Q: What does B3LYP give for ordered KCl$_{0.5}$Br$_{0.5}$ [#123] (under 1.5 GPa)?
A: The theoretical lowest direct bandgap is 6.382 eV.

Q: What does PET-MAD-S 1.6 (machine-learned potential) give for KCoNiIn9 [P-6m2] (-2.4% biaxial strain in the (10-10) plane)?
A: The volume is 22.8 Å^3/atom.

Task: estimate the DFT (LDA) result for layered Li$_{2}$MnO$_{3}$ (under 6 GPa).
Answer: longest center-to-vertex distance in the Mn coordination polyhedron 1.874 Å and volumetric strain -4.088 %

Q: What does DFT (PBEsol) give for Ti$_{4}$Co$_{7}$Ge$_{3}$Si$_{3}$ [#160] (under 8 GPa)?
A: The electronic density of states near the Fermi level (within about 0.4 eV) is 0.726 states/eV per atom.

Task: estimate the DFT (PBEsol) result for a sheet of Y$_{2}$Se$_{3}$.
Answer: theoretical lowest direct bandgap 2.399 eV

Task: estimate the DFT (r2SCAN) result for ordered Si$_{0.5}$Ge$_{0.5}$ [#119] (+3% strain applied along the [110] axis).
Answer: minimum optical phonon frequency ω$_{min}$ at the Γ point (imaginary modes negative) 91.54 cm-1

Task: estimate the DFT (r2SCAN) result for ordered NiGe$_{0.5}$Si$_{0.5}$ [#26] (remark: doubtful: it includes the strain energy of another functional's geometry).
Answer: formation enthalpy -0.36 eV per atom

Task: estimate the MACE-MPA-0 (machine-learned potential) result for K$_{4}$ZnP$_{2}$ [#166] (shear strain of +4.5% between the [0001] and [1-100] directions).
Answer: strain-induced change in total energy 1.217 meV atom⁻¹ and shear stress component 0.259 GPa

Task: estimate the DFT (PBEsol) result for ordered Sb$_{0.5}$As$_{2.5}$Ga$_{2}$ [#82] (remark: doubtful: the cell is unstable against strain in DFT).
Answer: c$_{11}$ 65.86 GPa, c$_{12}$ 58.29 GPa, c$_{13}$ 49.89 GPa, c$_{33}$ 86.02 GPa and c$_{44}$ -8.63 GPa

Q: What does DFT (r2SCAN) give for Li2CoCl4 [Cmmm] (+1.6% uniaxial strain along [100])?
A: The total magnetic moment per atom is 0.43 Bohr magnetons per atom.
In experiments on unstrained Li2CoCl4 (Cmmm), the saturation moment per atom is 0.34 μB (powder, in a saturating field, 2.5 K, SQUID magnetisation at 70 kOe).

Task: estimate the DFT (PBE) result for K$_{5}$LiSe$_{3}$ [#189] (under 2 GPa).
Answer: unit-cell parameter a 8.534 Å, c-axis lattice parameter 4.563 Å, calculated density 2.535 g/cc and mean NN distance 2.888 Å

Task: estimate the DFT (PBE) result for ordered Sn$_{0.25}$Si$_{0.75}$ [#160] (constrained to the GeSi$_{3}$ lattice) (remark: without LO-TO splitting).
Answer: highest-frequency Γ mode without LO–TO splitting 524 cm-1